Computed values

## Cs$_2$PoI$_6$ (I4/m, tetragonal), ε$_{biax}$ = +1.5% in the (001) plane
PET-MAD-S 1.6 (machine-learned potential) results
cell volume per atom: 48.1 Å³/atom
experiment: unstrained Cs2PoI6 (Fm-3m): volume = 45.52 Å³/atom (diffraction)

## Ca$_3$Sn$_2$PbSe$_6$ (calcium tin lead selenide) (C2/m, monoclinic)
DFT (r2SCAN) results
formation enthalpy: -1.41 eV/atom

## TiPtS$_2$Se$_2$ (Cm, monoclinic)
rev-vdW-DF2 results
cell parameter a: 12.67 Å
unit cell dimension b: 3.542 Å
length of lattice vector c: 5.878 Å
mass per unit volume: 6.377 g cm⁻³
mean nearest-neighbour distance: 2.416 Å
β angle of the conventional unit cell: 113.4 degrees

## wurtzite indium antimonide, ε$_{biax}$ = -1.5% in the (0001) plane
optB88-vdW results
calculated VBM–CBM gap: 0.00 eV
experiment: unstrained InSb (F-43m): band gap = 0.16 eV

## Cu-Ag compound CuAg (P$\bar{3}$m1, trigonal)
RPA@r2SCAN results
formation enthalpy: 0.08 eV/atom

## Ti-Zn compound Ti$_2$Zn (P6$_3$/mmc, hexagonal)
PBEsol+SOC results
calculated VBM–CBM gap: 0.00 eV

## Hf$_2$SnPtTe$_8$ (hafnium tin platinum telluride) (P3m1, trigonal)
HSEsol results
calculated VBM–CBM gap: 0.00 eV

## SrRuCdH$_6$ (strontium ruthenium cadmium hydride) (R3m, rhombohedral)
hybrid DFT (HSE06) results
lowest optical-branch frequency at the BZ center (negative for an imaginary mode): 99.04 cm-1

## La$_2$ZnAgGe$_2$ (lanthanum zinc silver germanide) (P$\bar{6}$m2, hexagonal)
DFT (PBEsol) results
ρλ perpendicular to the c-axis: 19.60 10⁻¹⁶ Ω m²
c-axis resistivity scaling figure of merit (ρ$_{0λ}$): 17.07 10⁻¹⁶ Ω m²
Poisson's ratio ν$_H$ in the Hill approximation: 0.285
polycrystalline longitudinal sound velocity: 4.134 km s⁻¹
isotropic aggregate V$_S$: 2.267 km s⁻¹
Debye temperature (elastic): 265.3 K

## Mo2S2SeTe (P1)
r2SCAN+D3(BJ) results
cell volume per atom: 20.2 Å³/atom

## Cs$_2$Pb$_2$BrCl$_5$ (Cm, monoclinic)
DFT (LDA) results
cell volume per atom: 31.2 Å³/atom

## Pt-Ag compound Pt$_3$Ag (P4/mmm, tetragonal)
rev-vdW-DF2 results
density of states N(E) averaged over approximately E$_F$ ± 0.2 eV: 1.463 states/eV per atom
average electron speed at the Fermi level: 2.963 10⁵ m/s

## InGa$_3$Te$_2$Se$_2$ (R3m, rhombohedral), ε$_{biax}$ = -0.5% in the (0001) plane
HSE06+D3(BJ) results
calculated VBM–CBM gap: 0.93 eV

## SrAg$_2$PbS$_4$ (strontium silver lead sulfide) (I$\bar{4}$2m, tetragonal), +1.5% strain applied along the [100] axis
WC results
calculated VBM–CBM gap: 0.00 eV

## delafossite copper aluminum oxide (R$\bar{3}$m, rhombohedral)
RPA@r2SCAN results
formation enthalpy: -2.38 eV/atom

## MnTe (P63mc), on the lattice of CdTe
DFT (LDA) results
remark: without LO-TO splitting
maximum zone-center phonon frequency (no LO-TO splitting): 163 cm-1
experiment: MnTe (F-43m): highest zone-centre phonon = 190 cm⁻¹ (film, 17 K, Raman scattering)

## K$_2$TlAsI$_6$ (R3, rhombohedral)
DFT (LDA) results
hole conductivity effective mass (directional harmonic mean): 0.218 m0

## Mo-Ru-Rh-Al compound MoRu$_3$RhAl$_3$ (Amm2, orthorhombic)
optB88-vdW results
density of states N(E) averaged over approximately E$_F$ ± 0.2 eV: 0.271 states/eV per atom

## Ru2IrNi (Pmm2)
hybrid DFT (HSE06) results
remark: doubtful: it includes the strain energy of another functional's geometry
formation enthalpy: 0.14 eV/atom

## Zr-Ag-In compound ZrAgIn$_2$ (P4/mmm, tetragonal)
rev-vdW-DF2 results
cell volume per atom: 21.0 Å³/atom

## BaCu2SiTe3Se (Cm)
SevenNet-l3i5 (machine-learned potential) results
shear modulus (VRH average): 7.09 GPa
Hill-averaged Young's modulus: 19.58 GPa
Poisson's ratio ν$_H$ in the Hill approximation: 0.381
polycrystalline longitudinal sound velocity: 2.610 km s⁻¹
isotropic aggregate V$_S$: 1.146 km s⁻¹
Debye temperature (elastic): 125.4 K

## AuInSe$_2$ (gold indium selenide) (R$\bar{3}$m, rhombohedral)
DFT (r2SCAN) results
cell volume per atom: 27.6 Å³/atom

## HfZr$_2$SiC$_4$ (P3m1, trigonal), ε$_{biax}$ = -1.5% in the (11$\bar{2}$0) plane
SevenNet-l3i5+D3(BJ) (machine-learned potential) results
energy difference ΔE with respect to the unstrained lattice: 3.969 meV atom⁻¹
half-trace of the in-plane stress tensor (compression negative): -2.692 GPa

## Cu-In compound CuIn (P6$_3$/mmc, hexagonal)
MACE-MPA-0 (machine-learned potential) results
lowest optical-branch frequency at the BZ center (negative for an imaginary mode): 91.14 cm-1